PBE+D3(BJ) run on Mn2FeO6 (Cmce) (remark: not the ground state) finished: volume per atom = 10.9 A^3/atom
DFT (PBEsol) run on SiSeS (I212121) finished: volume per atom = 23.5 A^3/atom
PBE+D3(BJ) run on BaBiO2Br (I4mm) finished: volume per atom = 22.9 A^3/atom
PET-OMAD-S (machine-learned potential) run on Mg6SiGe2 (Immm) finished: volume per atom = 21.3 A^3/atom
DFT (PBEsol) run on BaSr3Te4 (Pm-3m) finished: volume per atom = 37.7 A^3/atom
DFT (PBE) run on WMoN2 (P3m1) finished: volume per atom = 11.9 A^3/atom
DFT (PBEsol) run on TaNb2N3 (Cm) finished: volume per atom = 10.6 A^3/atom
PET-MAD-S 1.6 (machine-learned potential) run on NaY2ScS4 (C2/m) finished: volume per atom = 20.5 A^3/atom
DFT (PBE) run on Na2CdPb (F-43m) finished: volume per atom = 26.6 A^3/atom [experiment: volume = 25.22 Å³/atom (diffraction)]
PBE+D3(BJ) run on Sn3S2Se4 (Cm) finished: volume per atom = 24.6 A^3/atom
SevenNet-0 (machine-learned potential) run on TiO2-B finished: volume per atom = 12.2 A^3/atom [experiment: TiO2 (P42/mnm): volume = 10.41 Å³/atom (diffraction)]
PBE+D3 run on AlGaP2 (P-4m2) finished: volume per atom = 20.6 A^3/atom
MACE-MPA-0 (machine-learned potential) run on GaAlO3 (R32) finished: volume per atom = 9.3 A^3/atom
MACE-MPA-0 (machine-learned potential) run on SrPbO3 (Cmcm) finished: volume per atom = 15.0 A^3/atom [experiment: SrPbO3 (Pnma): volume = 14.54 Å³/atom (diffraction)]
PET-MAD-S 1.6 (machine-learned potential) run on zinc blende CdS finished: volume per atom = 25.4 A^3/atom [experiment: volume = 24.81 Å³/atom (diffraction)]
DFT (PBEsol) run on LaPt5 (Cmmm) finished: volume per atom = 18.2 A^3/atom [experiment: LaPt5 (P6/mmm): volume = 18.42 Å³/atom (diffraction)]